Computed values

compound  symmetry  lab value  method  remark  result
CuV2O6 (copper metavanadate)  No. 6  CuV2O6 (P-1): ordered moment 0.72 μB (for Cu, assuming one of two possible magnetic structures, extrapolated to 0 K, by neutron diffraction, on a powder)  r²SCAN+U  -  maximum on-site magnetic moment 0.62 Bohr magnetons; magnetization 0.00 T; E(lowest non-FM order) − E(FM) -52 meV per magnetic atom
Hf2TiO6  P21/c  -  HSE06  -  E_form -3.47 eV/atom
Na2CoSiO4  Pc  -  r²SCAN  the magnetic order is undecided  magnetic moment per atom 0.00 Bohr magnetons per atom
LuTaO4  P21  -  HSE06  -  magnetic moment per atom 0.00 Bohr magnetons per atom